Computed values

With LDA, we obtain for scheelite-type strontium molybdate (I4₁/a) an orientationally averaged effective hole mass (harmonic average) of 2.295 mₑ, an isotropic shear modulus μ (Hill approximation) of 36.02 GPa, an E_VRH of 94.63 GPa, a C11 of 137.6 GPa, a C12 of 79.80 GPa and a C13 of 55.58 GPa. Experimentally, it has a shear modulus of 33 GPa, a Young's modulus of 87 GPa, a C11 of 119 GPa (ultrasound velocities), a C12 of 62 GPa (ultrasound velocities) and a C13 of 48 GPa (tetragonal, single crystal, 298 K).